Computed values

- CdCu₂SiS₄ [Pmn2₁]: HSEsol mean atomic volume 18.8 Å³ per atom; vs measured: volume 19.24 Å³/atom (diffraction)
- HgGdCsSe₃ [Cmcm]: vdW-DF2 μ_spin(Gd) 6.87 μB
- o-SiP: vdW-DF3-opt2 mean atomic volume 20.3 Å³ per atom; vs measured: volume 20.64 Å³/atom (293 K, diffraction)
- Hg₃Tl₂Te₄ [C2/c]: revTPSS mean atomic volume 31.8 Å³ per atom; vs measured: volume 31.42 Å³/atom (293 K, diffraction)
- Cs₂W₃O₁₂Te [P6₃]: revTPSS second-order elastic constant C33 38.0 GPa, second-order elastic constant C44 13.6 GPa, second-order elastic constant C66 45.4 GPa
- hedenbergite (FeCaSi₂O₆): DFT-PBE bulk elastic modulus 107 GPa; vs measured: bulk modulus 117 GPa (hedenbergite, single crystal, 298 K, X-ray diffraction)
- C40 CrSi₂ [P6₂22]: rev-vdW-DF2 E_form -0.33 eV/atom; vs measured: formation enthalpy -77.4 kJ/mol (298.15 K)
- magnesiochromite (Cr₂MgO₄): PBE+U (remark: in its own antiferromagnetic order) magnetic moment per atom 0.00 μ_B/atom